DFT results

compound  symmetry  system  method  calculated band gap [eV]  experiment
cubic rubidium cadmium fluoride  Pm-3m  -  GW (G₀W₀@PBE)  6.2  -
Ca2ZrHfO6  P4mm  -  PBE0  5.8  -
rhodium  Fm-3m  -  WC  0.0  band gap 0 eV (a metal, no gap)
TaCrN2  P-3m1  -  DFT (LDA)  0.0  -
B2 PdAl  Pm-3m  at 5 GPa  DFT-PBEsol  0.0  -
cubic perovskite strontium stannate  -  -  GW (G₀W₀@PBE)  3.0  SrSnO3 (Pnma): band gap 3.93 eV
GeSiC2  R3m  -  revPBE  0.4  -
gallium(II) sulfide  R-3m  -  PBEsol+D3(BJ)+SOC  1.4  GaS (3-layer polytype, R-3m): band gap 2.55 eV (film, room-temperature photoluminescence)